* BaTc3As3 [P6_3/m]: r²SCAN+rVV10 atomic volume 21.4 Å³/atom
* SiO2 [Cc]: r²SCAN+rVV10 atomic volume 14.4 Å³/atom [measured: volume = 14.74 Å³/atom (diffraction)]
* Ag2Ta3TeS6 [Amm2]: r2SCAN atomic volume 19.6 Å³/atom
* OsSi2 [C2/m]: r2SCAN atomic volume 14.1 Å³/atom
* RbPo2 [I4/mmm]: r²SCAN+rVV10 atomic volume 44.1 Å³/atom
* SrCa3N2Br2 [Pm]: r2SCAN atomic volume 21.4 Å³/atom
* La3GaO6 [Cmc2_1]: HSE06 atomic volume 15.7 Å³/atom
* Y3ThCoC3 [Imm2]: r2SCAN atomic volume 18.5 Å³/atom
* BaPdTi2O6 [Cmmm]: r²SCAN+rVV10 atomic volume 16.3 Å³/atom
* ThNiGe [F-43m]: r2SCAN atomic volume 21.2 Å³/atom
* BaSrCu4Ga2 [R-3m]: r²SCAN+rVV10 atomic volume 21.2 Å³/atom
* TaBeB [Pmmm]: r2SCAN atomic volume 9.9 Å³/atom
* NbRh2B2 [P3_1]: r2SCAN atomic volume 11.3 Å³/atom
* LiZrPdTl [F-43m]: r²SCAN+rVV10 atomic volume 17.3 Å³/atom
* K6MnSe4 [P6_3mc]: r²SCAN+rVV10 atomic volume 32.1 Å³/atom [measured: volume = 32.69 Å³/atom (diffraction)]
* HfTiO4 [P2/c]: r2SCAN atomic volume 11.1 Å³/atom
* K3NaNi2O8 [P-3m1]: r²SCAN+U atomic volume 15.3 Å³/atom
* LiZnI5 [C2]: r2SCAN atomic volume 45.0 Å³/atom
* BaUO2Br6 [P1]: r2SCAN atomic volume 33.5 Å³/atom
* SrTlPb [P6_3/mmc]: r2SCAN atomic volume 32.8 Å³/atom
* ZnIBr [P2221]: r²SCAN+rVV10 atomic volume 32.5 Å³/atom
* Nb2WHTe6 [Cm]: r2SCAN atomic volume 25.5 Å³/atom
* ZnMoTeO6 [P21212]: HSE06 atomic volume 13.7 Å³/atom [measured: volume = 13.16 Å³/atom (293 K, diffraction)]
* Co8S9Cl60 [P3]: r2SCAN atomic volume 29.9 Å³/atom